{"compound": "(101)-oriented Pt₂Si surface", "space_group": "I4/mmm", "system": "16.4 Å thick film", "method": "PBEsol", "work function [eV]": 5.0, "measured": "Pt2Si (I4/mmm): work function 5.6 eV (approximate mid-value of reported values)"}
{"compound": "MnP-type NiSi", "space_group": "Pnma", "system": "(001) surface, 5.5 Å film", "method": "vdW-DF-C09", "density of states within about 0.2 eV of the Fermi level [states/eV per atom]": 0.567}
{"compound": "Cu₂YLaSb₄", "space_group": "P4mm", "system": "substitutional Zr on the La site, 1 out of 4", "method": "LDA", "remark": "doubtful: it includes the strain energy of another functional's geometry", "substitution energy [eV]": 1.7}
{"compound": "(11-20)-oriented Sn₂GeSeTe₂ surface", "space_group": "P3m1", "system": "6.4 Å thick film", "method": "WC", "ionization potential [eV]": 4.5}
{"compound": "Li₃PO₄", "space_group": "P-43n", "system": "substitutional Pb on the Li site, 1 out of 12", "method": "RPBE", "net spin moment of the cell [μB]": 1, "largest spin moment on one atom [μB]": 0.159}
{"compound": "Zn2AsI", "space_group": "P3m1", "method": "HSE06@PBE", "computed smallest direct gap [eV]": 1.184}
{"compound": "(010)-oriented SnGeSb₂Te₅ surface", "space_group": "Cm", "system": "12.2 Å thick film", "method": "HSE06", "electron affinity [eV]": 3.9}
{"compound": "(11-20)-oriented Zn₂Cd₃S₃Se₂ surface", "space_group": "R3m", "system": "4.0 Å thick film", "method": "PBEsol", "electron affinity [eV]": 3.7}
{"compound": "rock-salt AgCl", "method": "PBEsol", "formation energy [eV/atom]": -0.4, "measured": "formation enthalpy -127.1 kJ/mol (298 K)"}
{"compound": "GaAlN2", "space_group": "P3m1", "system": "(11-20) surface, 6.2 Å film", "method": "LDA", "electron affinity [eV]": 3.8}
{"compound": "(100)-oriented Ge₂Si surface", "space_group": "Imma", "system": "4.0 Å film with H-terminated surfaces", "method": "LDA", "electron affinity [eV]": 2.6}
{"compound": "SnGe2", "space_group": "P3m1", "system": "In substituting for Ge (next to 4 Ge), 1 in 16", "method": "PBE", "remark": "doubtful: it includes the strain energy of another functional's geometry", "substitution energy [eV]": 0.2}
{"compound": "antiperovskite Na₃OBr", "method": "PET-MAD-S 1.6 (machine-learned potential)", "volume [Å³/atom]": 19}
{"compound": "RhO2", "space_group": "P42/mnm", "system": "neutral O vacancy, 24-atom cell", "method": "r²SCAN", "density of states within about 0.4 eV of the Fermi level [states/eV per atom]": 0.597}
{"compound": "(0001)-oriented GaInO₃ surface", "space_group": "R-3", "system": "19.1 Å thick film", "method": "HSE06@PBE", "ionization potential [eV]": 7.5}
{"compound": "(010)-oriented MnCd₂S₃ surface", "space_group": "Imm2", "system": "12.1 Å thick film", "method": "PBE", "ionization potential [eV]": 5.2}
{"compound": "SnSi4Ge5", "space_group": "I-4m2", "system": "Ga substituting for Si (site 1 of 2), 1 in 12", "method": "r²SCAN", "computed widest gap near the Fermi level [eV]": 0.314, "computed gap between filled and empty levels [eV]": 0.000}
{"compound": "rhombohedral WS₂", "method": "LDA", "volume [Å³/atom]": 17, "measured": "volume 17.74 Å³/atom (diffraction)"}
{"compound": "ZrHfGa₂P₄F₂", "space_group": "Imm2", "method": "PBEsol", "volume [Å³/atom]": 19}
{"compound": "(100)-oriented Al₃CuLa surface", "space_group": "I4mm", "system": "6.5 Å thick film", "method": "PBE", "surface energy [J/m2]": 1.3}
{"compound": "Ge7C", "space_group": "P-43m", "system": "O substituting for C, 1 in 4", "method": "PBE", "density of states within about 0.4 eV of the Fermi level [states/eV per atom]": 0.206}
{"compound": "MoSeTe", "space_group": "R3m", "system": "sheet, 4 layers", "method": "PBE+D3(BJ)", "remark": "doubtful", "work function [eV]": 5.3}
{"compound": "ZnHgCdTe₃", "space_group": "Imm2", "method": "Stillinger-Weber (force field)", "remark": "without LO-TO splitting", "highest zone-center phonon [cm-1]": 258}
{"compound": "Sn₂Cu₃Ni₃", "space_group": "Pm", "system": "substitutional Cd on the Sn site (site 2 of 2), x_Cd = 25%", "method": "rVV10", "density of states within about 0.4 eV of the Fermi level [states/eV per atom]": 0.545}